| Formula | Symmetry | System | Method | Volume [Å³/atom] | measured |
|---|---|---|---|---|---|
| rock-salt HfN | Fm-3m | - | r2SCAN | 11.5 | volume = 11.53 Å³/atom (diffraction) |
| CN4Nb4Ti | R3m, no. 160 | P = 7.5 GPa | PET-MAD-S 1.6 (machine-learned potential) | 10.4 | - |
| ordered Mg0.75Zn0.25O | P4/mmm, no. 123 | - | rigid-ion Morse (force field) | 9.4 | - |
| CuNi | Cmmm, no. 65 | - | SevenNet-0 (machine-learned potential) | 11.3 | - |